{"compound": "Li2SrTaNbO7", "space_group": "I4mm", "system": "-3% uniaxial strain along [001]", "method": "DFT (PBEsol)", "mean atomic volume [Å3/atom]": 11.5}
{"compound": "scandium(III) selenide (Sc2Se3)", "space_group": "R-3m", "method": "MACE-MPA-0+D3(BJ) (machine-learned potential)", "ΔEf [eV atom⁻¹]": -1.70}
{"compound": "CoPt3GeSi3", "space_group": "Pm", "method": "vdW-DF-cx", "ΔEf [eV atom⁻¹]": -0.60}
{"compound": "ZrPtSe2Te2", "space_group": "P2/m", "method": "PBE+D3(BJ)", "ΔEf [eV atom⁻¹]": -0.65}
{"compound": "Cu2GaAlO4", "space_group": "P-3m1", "system": "+1% uniaxial strain along [11-20]", "method": "DFT (PBEsol)", "remark": "doubtful", "harmonic average of the effective mass of holes over crystal directions [mₑ]": 2.438}
{"compound": "MnPS3", "space_group": "C2/m", "system": "+2.25% uniaxial strain along [010], other dimensions held", "experimental value": "unstrained MnPS3 (monoclinic layered, antiferromagnetic, C2/m): ordered moment = 4.43 μB (for Mn, neutron powder diffraction)", "method": "rev-vdW-DF2", "largest local spin magnetic moment μ_spin [Bohr magnetons]": 4.175, "E_strain [meV per atom]": 2.737, "uniaxial normal stress (compression negative) [GPa]": 2.112}
{"compound": "NaCl-type terbium monoselenide", "experimental value": "volume = 23.65 Å³/atom (diffraction)", "method": "TPSS", "mean atomic volume [Å3/atom]": 24.6}
{"compound": "ordered GaSe0.5S0.5", "space_group": "P3m1", "system": "at 4.5 GPa", "method": "r2SCAN+rVV10", "electron effective mass m* [mₑ]": 0.38}
{"compound": "TiNbAl6", "space_group": "P4/mmm", "method": "PET-OMat-S (machine-learned potential)", "elastic stiffness constant C44 [GPa]": 90.03, "Poisson's ratio (Voigt–Reuss–Hill average)": 0.191, "polycrystalline longitudinal sound velocity [km/s]": 7.583, "S-wave velocity of the polycrystalline material [km/s]": 4.688, "Debye temperature ΘD from the average sound velocity [K]": 611.9}
{"compound": "ordered In0.5Ga0.5As", "space_group": "P3m1", "system": "-1.5% biaxial strain in the (0001) plane", "method": "DFT-LDA", "remark": "without LO-TO splitting", "highest-frequency Γ mode without LO–TO splitting [cm^-1]": 260}
{"compound": "YPb3", "space_group": "Pm-3m", "experimental value": "volume = 27.89 Å³/atom (diffraction)", "method": "SevenNet-0 (machine-learned potential)", "mean atomic volume [Å3/atom]": 29.3}
{"compound": "HgTi3", "space_group": "Pm-3m", "method": "DFT-LDA", "ΔEf [eV atom⁻¹]": -0.15}
{"compound": "ordered Zn0.5Cd0.5Se", "space_group": "R3m", "method": "DFT-LDA", "mean atomic volume [Å3/atom]": 25.0}
{"compound": "PbVO3", "space_group": "P4mm", "system": "spins alternating (100) planes", "method": "SCAN", "net magnetic moment μ [μB/atom]": 0.00}
{"compound": "wurtzite cadmium telluride", "space_group": "P6_3mc", "system": "+2% biaxial strain in the (0001) plane", "experimental value": "unstrained CdTe (F-43m): highest zone-centre phonon = 141 cm⁻¹ (Raman scattering)", "method": "DFT (PBE)", "remark": "without LO-TO splitting", "highest-frequency Γ mode without LO–TO splitting [cm^-1]": 134}
{"compound": "CaCoMnO4", "space_group": "Pnma", "method": "r2SCAN meta-GGA", "calculated k-mesh bandgap (can be wider than the actual bandgap, values under 0.1 eV given as 0) [eV]": 0.12}
{"compound": "ordered Mg0.5Zn0.5O", "space_group": "P-4m2", "system": "-1.6% biaxial strain in the (110) plane", "method": "DFT (PBE)", "strain along the (110) plane normal [%]": 2.182}
{"compound": "MgAu", "space_group": "R-3m", "experimental value": "MgAu (Pm-3m): volume = 17.31 Å³/atom (diffraction)", "method": "DFT (PBE)", "remark": "doubtful: it relaxed to a cell whose proportions differ from the given one's by over 8%", "mean atomic volume [Å3/atom]": 19.9}
{"compound": "wurtzite boron nitride", "system": "+0.75% biaxial strain in the (0001) plane", "experimental value": "unstrained BN (hexagonal, AA' stacking, P63/mmc): highest zone-centre phonon = 1367 cm⁻¹ (infrared spectroscopy)", "method": "PBE+D3(BJ)", "remark": "without LO-TO splitting", "highest-frequency Γ mode without LO–TO splitting [cm^-1]": 1113}
{"compound": "Pt2Pd3Ge2Si3", "space_group": "P3m1", "method": "WC", "density of electronic states g(E) within roughly 0.2 eV on either side of the Fermi level [states/eV per atom]": 0.407}
{"compound": "Cd2SnSiN4", "space_group": "Pc", "method": "DFT (PBE)", "mean bond length between the Cd site and its 4 nearest neighbours [Å]": 2.307}
{"compound": "pyrite-type magnesium ditelluride", "system": "-1.5% biaxial strain in the (111) plane", "method": "DFT (PBEsol)", "lowest zone-center optical phonon frequency (negative if imaginary) [cm^-1]": 53.02}
{"compound": "Sr2MnSeO6", "space_group": "C2/m", "method": "PBE+U", "mean atomic volume [Å3/atom]": 12.4}
{"compound": "Zn6S3Se2Te", "space_group": "P3m1", "method": "DFT (PBE)", "remark": "doubtful: the gap is so narrow that the bands may be inverted", "electron effective mass m* [mₑ]": 0.11}
{"compound": "ordered Ge1.5Si1.5N4", "space_group": "C2", "system": "+2% biaxial strain in the (010) plane", "method": "HSE06@PBE", "calculated Eg [eV]": 3.97}
{"compound": "SnGeSi4N8", "space_group": "Pm", "system": "+2.4% uniaxial strain along [100], other dimensions held", "method": "DFT (PBE)", "electron effective mass m* [mₑ]": 0.41}
{"compound": "TiGeO4", "space_group": "P-421m", "system": "-0.75% biaxial strain in the (001) plane", "method": "r2SCAN meta-GGA", "E_strain [meV per atom]": 1.572, "average in-plane normal stress (+ tensile, − compressive) [GPa]": -2.995}
{"compound": "Ag3In3Sb2", "space_group": "Pmm2", "method": "DFT (PBEsol)", "density of electronic states g(E) within roughly 0.2 eV on either side of the Fermi level [states/eV per atom]": 0.409}
{"compound": "rocksalt hafnium monocarbide", "experimental value": "bulk modulus = 241 GPa (298 K)", "method": "optB88-vdW", "bulk elastic modulus [GPa]": 243}
{"compound": "ZrMoO4F2", "space_group": "Pmmm", "method": "DFT (PBE)", "mean atomic volume [Å3/atom]": 16.1}
{"compound": "BaMgMoWO8", "space_group": "I-4", "method": "HSE06 hybrid DFT", "calculated Eg [eV]": 4.65}
{"compound": "indium monosulfide (InS)", "system": "2D sheet, -1.5% uniaxial strain in its plane, at right angles to a shortest lattice vector", "method": "PET-OMAD-S (machine-learned potential)", "remark": "without LO-TO splitting", "highest-frequency Γ mode without LO–TO splitting [cm^-1]": 291}